DFT results

TiGe₂O₆(001) surface (C2), film thickness 11.6 Å by r²SCAN (remark: doubtful: the cells may differ in a second way, such as a distortion that only some of them made, so their differences needn't come from the stated change) => electron affinity 4.80 eV
TiBr₄ (P2/c) by PBE+D3(BJ) => volume 29.3 Å³/atom [measured: TiBr4 (Pa-3): volume 35.67 Å³/atom (diffraction)]
GaS (R3m), isolated sheet, N = 2 layers by PBE+D3(BJ) => mean distance to the nearest neighbour 2.356 Å, height between the outermost atoms 12.39 Å, mean spacing of the layers 7.727 Å
LaNi₂Ge₂(100) surface (I4/mmm), film thickness 8.3 Å by r²SCAN (remark: doubtful) => density of states within about 0.2 eV of the Fermi level 0.618 states/eV per atom
wilkmanite (Ni3Se4) (C2/m), (110) surface, 3.5 Å film by GGA-PBE (remark: doubtful) => density of states within about 0.2 eV of the Fermi level 0.629 states/eV per atom
SnSi₇C₈ (Pm), neutral silicon self-interstitial (Siᵢ), simulation box of 32 atoms by GGA-PBE => largest shift of a host atom 0.653 Å
GaAlIn₂O₆ (Cm) by PBE+D3(BJ) (remark: doubtful: it includes the strain energy of another functional's geometry) => energy of mixing from GaAl3O6 and GaIn3O6 in the Cm structure 51.56 meV/atom
C(111) surface (Fd3̄m), slab thickness 14.4 Å, H-passivated by DFT-LDA => electron affinity 0.97 eV